Calculated properties

| Compound | Symmetry | Case | experiment | Theory | Remark | Result |
|---|---|---|---|---|---|---|
| CdI₂ | - | two-dimensional crystal | - | PBE+D3 | - | mean 2D Young's modulus 26.05 N/m |
| Sn2GeSe6 | P-31m | - | - | MACE-MPA-0+D3(BJ) (machine-learned potential) | without LO-TO splitting | top zone-centre optical mode 209 cm⁻¹ |
| hexagonal TlZn₃PAs₂ | P6̄m2, hexagonal | (0001) plane strained biaxially by +1% | - | TPSS | - | DOS near EF (about ±0.2 eV) 0.522 states/eV per atom |
| tetragonal WCsN₂F | P4/mmm, tetragonal | - | - | DFT (r2SCAN) | - | ρ_calc 8.190 g/cm3; mean distance to the closest neighbouring atom 2.226 Å; unit cell dimension a 3.997 Å; lattice parameter c 4.617 Å; average distance from the Cs site to its 12 nearest neighbors 2.978 Å |
| t-ZrO₂ | - | (001) plane strained biaxially by -0.5% | unstrained ZrO2 (P42/nmc): volume = 11.13 Å³/atom (diffraction) | rigid-ion Morse (force field) | doubtful | cell volume per atom 10.9 Å^3/atom |
| trigonal ordered Sn₀.₂₅Ge₀.₇₅ | P3m1, trigonal | uniaxially strained by -0.5% along [0001] | - | DFT (LDA) | - | DOS near EF (about ±0.2 eV) 0.178 states/eV per atom; strain energy 0.263 meV/atom; σ (uniaxial, tension positive) -0.592 GPa |
| monoclinic ordered MoS₀.₇₅Se₀.₅Te₀.₇₅ | Pm, monoclinic | under biaxial strain of +3% in the (001) plane, other dimensions fixed | - | HSE06@PBE | doubtful: the step to a band edge, which was taken from another method's bands, may not hold here | calculated band-gap energy 0.89 eV |
| Hf3Si3N8 | C2 | - | - | GLLB-SC | doubtful | mh* (harmonic average over directions) 3.092 m_e |
| monoclinic ordered W₀.₅Mo₀.₅S₂ | C2/m, monoclinic | at 3 GPa | - | GFN1-xTB (tight binding) | - | mh* (harmonic average over directions) 0.723 m_e |
| tetragonal LaC2 | I4/mmm | - | - | DFT (PBEsol) | without LO-TO splitting | top zone-centre optical mode 1658 cm⁻¹ |
| Ca2TiMnO6 | P4/mmm | - | - | DFT (LDA) | not the ground state | cell volume per atom 10.5 Å^3/atom |
| monoclinic NbTaN | Cm, monoclinic | uniaxially strained by +0.8% along [100] | - | DFT (r2SCAN) | - | cell volume per atom 13.4 Å^3/atom |
| Heusler VMn2Al | Fm-3m | - | - | PET-OMat-S (machine-learned potential) | - | cell volume per atom 12.3 Å^3/atom |
| cubic TiNb | Pm3̄m, cubic | - | Ti0.5Nb0.5 (alloy, β, Im-3m): Young's modulus = 85 GPa (polycrystal, annealed 800 C, water quenched) | DFT (PBEsol) | - | DOS near EF (about ±0.2 eV) 1.957 states/eV per atom; ⟨vF⟩ 3.921 10⁵ m/s; arithmetic mean of the Voigt and Reuss shear moduli 9.00 GPa; Hill-averaged Young's modulus 26.45 GPa; C11 174.3 GPa; C12 132.4 GPa |
| orthorhombic ordered Sn₀.₅Ge₀.₂₅Si₀.₂₅O₂ | Cmm2, orthorhombic | uniaxially strained by -1.5% along [001] | - | SevenNet-0 (machine-learned potential) | - | cell volume per atom 10.6 Å^3/atom |
| fluorite TiO₂ | Fm3̄m, cubic | - | TiO2 (P42/mnm): volume = 10.39 Å³/atom (diffraction) | r2SCAN+rVV10 | - | cell volume per atom 9.2 Å^3/atom |
| Y4Pd4AlBi | P4/m | -1.5% uniaxial strain along [100] | - | MACE-MPA-0 (machine-learned potential) | - | cell volume per atom 22.5 Å^3/atom |
| Co2Ag3Cu11 | P3m1 | -1.6% uniaxial strain along [0001] | - | MACE-MPA-0 (machine-learned potential) | - | cell volume per atom 13.1 Å^3/atom |
| LaScY2O6 | R3 | on the lattice of LaScBi2O6 | - | DFT (PBE) | - | calculated minimum direct energy gap 3.947 eV |
| orthorhombic Co₂Fe₄Mn | Fmm2, orthorhombic | (001) plane strained biaxially by -0.8% | - | DFT (PBE) | - | DOS near EF (about ±0.2 eV) 0.978 states/eV per atom; spin polarisation of the electronic states near the Fermi level -4.19 %; maximum site-projected spin moment 2.642 Bohr magnetons; strain energy 1.761 meV/atom; mean biaxial stress (tension positive) -3.214 GPa |
| monoclinic MoTaHfC₃ | C2/c, monoclinic | uniaxially strained by +1% along [010] | - | PET-MAD-S 1.6 (machine-learned potential) | - | strain energy 1.158 meV/atom; σ (uniaxial, tension positive) 3.239 GPa |
| cubic CuHf | Pm3̄m, cubic | - | - | AM05 | - | cell volume per atom 16.2 Å^3/atom |
| orthorhombic VHfO₄ | P2₁2₁2, orthorhombic | - | - | LAK | - | maximum site-projected spin moment 1.068 Bohr magnetons |
| trigonal ordered In₁.₅Ga₀.₅NAs | P3m1, trigonal | - | - | PBE+D3(BJ) | - | DOS near EF (about ±0.2 eV) 0.108 states/eV per atom |